Calculated properties

| crystal | symmetry | case | theory | remark | result | observed |
|---|---|---|---|---|---|---|
| Na$_{4}$Li$_{2}$MnCl$_{8}$ | #139 | neutral Na$_{\mathrm{Li}}$, 30-site supercell | PBE | - | net magnetic moment of the simulation cell (spin only) 10 μB; highest spin moment of any atom 4.382 μB | - |
| Ge$_{5}$Si$_{9}$ | #160 | As$_{\mathrm{Ge}}$ (site 1 of 5), sublattice concentration 1/15 | r²SCAN | doubtful: it includes the strain energy of another functional's geometry | energy of substitution 0.71 eV | - |
| strontium subnitride | #166 | - | PBEsol | - | density of states N(E) averaged over approximately E$_{F}$ ± 0.4 eV 0.335 states/eV per atom | - |
| barium zinc fluoride | #36 | - | r²SCAN | - | average volume per atom 14.8 Å3/atom | volume = 14.85 Å³/atom (295 K, diffraction) |
| NaPH$_{6}$ | #166 | - | HSE06 | - | theoretical E$_{gap}$ 1.42 eV | - |
| indium monosulfide | #160 | isolated sheet, 1-layer-thick film | LAK | - | theoretical E$_{g}$ (direct) 2.684 eV | bulk InS (orthorhombic, Pnnm): smallest direct gap = 2.58 eV (single crystal, 10 K, optical absorption) |
| ordered InSe$_{0.75}$S$_{0.25}$ | #6 | - | PET-MAD-S 1.6+D3(BJ) (machine-learned potential) | - | polycrystalline transverse sound velocity 1.888 km/s; Debye temperature Θ$_{D}$ from the average sound velocity 210.7 K | - |
| (10$\bar{1}$0) NiAu surface | #166 | 4.9 Å slab | EAM (force field) | - | surface energy per unit area 1.30 J/m^2 | - |
| Ge$_{5}$Si | #186 | Mn$_{\mathrm{Si}}$, sublattice concentration 1/6 | PBE | doubtful: the moment doesn't fit the electron count, so bands are partly filled on this k-mesh | net magnetic moment of the simulation cell (spin only) 3.25 μB; highest spin moment of any atom 3.264 μB | - |
| Pb$_{3}$S$_{2}$Se | #164 | neutral V$_{\mathrm{Pb}}$ (next to 3 S and 3 Se), relative to the pure elements, supercell of 24 atoms | RPBE | doubtful: it includes the strain energy of another functional's geometry | E$_{f}$ 1.63 eV | - |
| Na$_{3}$CaYSe$_{4}$ | #215 | neutral Ca$_{\mathrm{Y}}$, 36-site supercell | PBEsol | doubtful: the moment doesn't fit the electron count, so bands are partly filled on this k-mesh | net magnetic moment of the simulation cell (spin only) 0.572 μB; highest spin moment of any atom 0.033 μB | - |
| ordered WSe$_{0.5}$Te$_{1.5}$ | #156 | neutral V$_{\mathrm{W}}$ (next to 3 Se and 3 Te), relative to the pure elements, supercell of 24 atoms | PBE | doubtful: it includes the strain energy of another functional's geometry | E$_{f}$ 2.96 eV | - |
| silicon carbide | #156 | - | HSE06 | - | theoretical max. energy gap near E$_{F}$ 2.687 eV; theoretical E$_{LUMO}$ − E$_{HOMO}$ 2.687 eV | SiC (6H, P63mc): band gap = 3.02 eV |
| (11$\bar{2}$0) wurtzite zinc selenide surface | - | 8.1 Å slab | HSE06+D3(BJ) | - | valence band maximum below the vacuum level 6.49 eV | ZnSe (phase not stated): ionisation energy = 6.82 eV (photothreshold) |
| tetragonal tungsten(VI) oxide | #129 | - | PBE | - | average volume per atom 14.3 Å3/atom | volume = 13.83 Å³/atom (diffraction) |
| IrPt7 | Cmmm | neutral Pt vacancy (site 2 of 3), 32-atom cell | PBEsol | - | density of states N(E) averaged over approximately E$_{F}$ ± 0.4 eV 1.442 states/eV per atom | - |
| NiPt$_{3}$GeSi$_{3}$ | #6 | - | revTPSS | doubtful: it includes the strain energy of another functional's geometry | mixing energy relative to Pt$_{4}$GeSi$_{3}$ and Ni$_{4}$GeSi$_{3}$ in the Pm structure 5.286 meV atom⁻¹ | - |
| WPdSi | #62 | - | PBE | - | lattice parameter along the a axis 6.517 Å; unit cell dimension b 3.641 Å; lattice parameter c 7.463 Å; volumetric mass density 11.94 g/cm^3; mean nearest-neighbour distance 2.447 Å; minimum interatomic distance 2.356 Å | - |
| (110) TiRuO$_{4}$ surface | #109 | 6.9 Å slab | PBEsol | - | density of states N(E) averaged over approximately E$_{F}$ ± 0.2 eV 0.777 states/eV per atom | - |
| (001) ordered Ge$_{0.5}$Si$_{0.5}$O$_{2}$ surface | #13 | 7.0 Å slab | r²SCAN | - | conduction band minimum below the vacuum level 4.29 eV | - |
| (110) ordered Sc$_{0.5}$Al$_{0.5}$N surface | #123 | 6.5 Å slab | rev-vdW-DF2 | doubtful: it includes the strain energy of another functional's geometry | surface energy per unit area 1.32 J/m^2 | - |
| (110) zincblende indium phosphide surface | - | 10.5 Å slab | PBE | - | surface energy per unit area 0.59 J/m^2 | surface energy = 0.86 J/m² ((110) face, fracture surface energy) |
| Mo2SSe3 | P3m1 | under -1% of biaxial strain in the (0001) plane | PBE+D3(BJ) | - | lattice parameter along the a axis 3.213 Å; lattice parameter c 12.61 Å | - |
| PdPtGeSi | #8 | - | LDA | - | average volume per atom 15.1 Å3/atom | - |